DFT results

Compound & Space group & Case & Method & Remark & Result & experimental value \\
\hline
Ga2TeSe & P-1, triclinic & - & rVV10 & - & lattice parameter a 4.018 Å; b 6.921 Å; c-axis lattice parameter 17.01 Å & - \\
Al3MoTi4 & P4/mmm, tetragonal & Pb_Al (site 2 of 3), 1-in-12 replacement & r²SCAN & - & electronic DOS in a window of about ±0.4 eV centered on the Fermi energy 0.757 states/eV per atom & - \\
FeLa2LiO6 & R-3, rhombohedral & Se_Fe, 1-in-4 replacement & r2SCAN+rVV10 & not the ground state & theoretical largest gap near E_F 1.389 eV; theoretical energy gap between occupied and unoccupied states 0.000 eV & - \\
In7ScN8 & C2/m, monoclinic & neutral Vac_N (site 1 of 4), 32-atom supercell, referenced to the pure elements & PET-OMat-S (machine-learned potential) & - & defect formation energy 1.61 eV & - \\
LaHBr2 & P6_3/mmc, hexagonal & nanosheet, 1-layer & HSE06+D3 & - & electron affinity χ 2.69 eV & - \\
UNa2S3 & C2/m, monoclinic & - & r²SCAN & - & net spin moment 0.33 μB/atom & - \\
Be2CdSeS2 & Cc, monoclinic & - & MS2 & - & theoretical VBM–CBM gap 3.00 eV & - \\
Hg3BeTe4 & P-43m, cubic & neutral Vac_Be, 32-atom host supercell & r²SCAN & - & theoretical largest gap near E_F 0.606 eV; theoretical energy gap between occupied and unoccupied states 0.000 eV & - \\
RuPt2Au & R-3m & (11-20) surface, 8.3 Å film & PET-OMAD-S (machine-learned potential) & - & E_surf 2.12 J m⁻² & - \\
WTaTi & P3m1, trigonal & - & r2SCAN+D3(BJ) & - & ΔE_f -0.04 eV atom⁻¹ & - \\
AlPd4YMg2(10-10) surface & R-3m, rhombohedral & 5.2 Å thin film & r²SCAN & - & average nearest-neighbor distance 2.602 Å; film thickness measured between the outermost atomic centers 4.568 Å; shortest interatomic distance 2.474 Å & - \\
W2NbZrN4(11-20) surface & P-6m2, hexagonal & 4.4 Å thin film & PBEsol & - & work function 3.99 eV & - \\
AgCuHgGeS4 & I-4 & Ni substituting for Cu, 1 in 4 & LDA & - & total magnetic moment per cell 1.072 μB; largest atomic spin magnetic moment 0.697 μB & - \\
chalcopyrite GaCuSe2 & - & - & PBEsol & - & elastic stiffness coefficient c44 42.09 GPa; ν_VRH 0.310; longitudinal wave speed c_L in a polycrystal 4.458 km/s; transverse acoustic velocity v_T in polycrystalline form 2.339 km/s; θ_D from elastic constants 280.0 K & Debye temperature 275 K (chalcopyrite) \\
W4V5 & I4/mmm, tetragonal & - & PBEsol & - & electronic DOS in a window of about ±0.4 eV centered on the Fermi energy 1.012 states/eV per atom & - \\
Cu2YMg4 & R-3m, rhombohedral & - & r2SCAN+SOC & doubtful: it includes the strain energy of another functional's geometry & ΔE_f -0.09 eV atom⁻¹ & - \\
Mn2TiO6 & P-31m, trigonal & - & PBEsol & not the ground state & elastic stiffness coefficient c33 318.0 GPa; elastic stiffness coefficient c44 159.1 GPa; largest atomic spin magnetic moment 2.446 μB; ν_VRH 0.270; longitudinal wave speed c_L in a polycrystal 9.155 km/s; transverse acoustic velocity v_T in polycrystalline form 5.143 km/s & - \\
ZrMgSb & - & film with its surfaces parallel to the (001) planes, slab thickness of about 7 Å, indexed in the ordered cell, Mg atoms nearest the surface replaced with Y & HSE06 & - & electronic DOS in a window of about ±0.2 eV centered on the Fermi energy 0.574 states/eV per atom & - \\
In2AgNb & P4/mmm, tetragonal & Mg_Ag, 1-in-8 replacement & SevenNet-l3i5 (machine-learned potential) & - & energy of substitution -0.41 eV & - \\
BaS3 & P2_12_12, orthorhombic & Ca_Ba (10-fold site), 1-in-8 replacement & optPBE-vdW & - & theoretical largest gap near E_F 1.058 eV; theoretical energy gap between occupied and unoccupied states 1.058 eV & BaS3 (P-421m): band gap 2.6 eV (film, 295 K, optical transmission) \\
CdCl2 & R-3m & sheet, 5 layers & rev-vdW-DF2 & - & cleavage energy E_cl 0.20 J m⁻² & - \\
CsTlCu2Cl4 & I222 & (100) surface, 14.7 Å film & r2SCAN+D3(BJ)-ATM & doubtful: it includes the strain energy of another functional's geometry & E_surf 0.20 J m⁻² & - \\
MnGeTe3 & R-3, rhombohedral & nanosheet, 1-layer & r2SCAN+rVV10 & - & theoretical VBM–CBM gap 0.00 eV & - \\
Y3Ca5S8 & R-3m, rhombohedral & Hf_Ca (site 1 of 3), 1-in-10 replacement & LDA & - & electronic DOS in a window of about ±0.4 eV centered on the Fermi energy 0.343 states/eV per atom & - \\
TaNbWRu & F-43m & (110) surface, 9.0 Å film & r²SCAN & - & electronic DOS in a window of about ±0.2 eV centered on the Fermi energy 0.713 states/eV per atom & - \\
Co5IrSc6 & Cmmm, orthorhombic & - & PBEsol & without LO-TO splitting & top zone-centre optical mode 329 cm-1 & - \\
GeSiCSn & Pm, monoclinic & neutral Vac_Ge (next to 3 Si and 1 Sn), 32-atom host supercell & r²SCAN & - & electronic DOS in a window of about ±0.4 eV centered on the Fermi energy 0.138 states/eV per atom & - \\
rock-salt PbSe & Fm-3m & Ti substituting for Pb, 1 in 16 & RS-DDH & doubtful & total magnetic moment per cell 2 μB; largest atomic spin magnetic moment 1.465 μB & - \\
ZrHf2S4Se2 & - & neutral Vac_Se (next to 1 Hf and 2 Zr) in a sheet, 27-atom host supercell & PBEsol & - & work function 5.05 eV & - \\
MgZn2Hg2S3Se2 & C2 & - & r²SCAN & - & ΔE_f -0.74 eV atom⁻¹ & - \\
Mn2PtNi9 & Cmmm & - & PBEsol & - & electronic DOS in a window of about ±0.4 eV centered on the Fermi energy 1.343 states/eV per atom; spin polarization around the Fermi energy -12.92 %; largest atomic spin magnetic moment 3.129 μB & - \\
Ge5Si7 & P2, monoclinic & Bi_Ge (site 1 of 3), 1-in-10 replacement & r²SCAN & - & lattice parameter a 5.591 Å; b 5.593 Å; c-axis lattice parameter 8.787 Å; average distance from the dopant site to its 4 nearest neighbors 2.672 Å; relative change in volume per atom 2.684 % & - \\